{"formula": "ScPt2Au", "sg": "P4/mmm", "xc": "WC", "cell volume per atom [Å^3/atom]": 16.1}
{"formula": "Sn7S5Se2", "sg": "R-3m", "xc": "r2SCAN", "cell volume per atom [Å^3/atom]": 25.3}
{"formula": "AgC2N3 (silver(I) dicyanamide)", "sg": "Pnma", "case": "+1.2% equibiaxial strain in (100)", "xc": "r2SCAN", "cell volume per atom [Å^3/atom]": 14.8, "experiment": "unstrained AgC2N3 (Pnma): volume = 14.53 Å³/atom (diffraction)"}
{"formula": "Hf2VS2Se4", "sg": "P-3m1", "case": "uniaxial strain ε = -0.8% along [0001]", "xc": "rVV10", "cell volume per atom [Å^3/atom]": 23.1}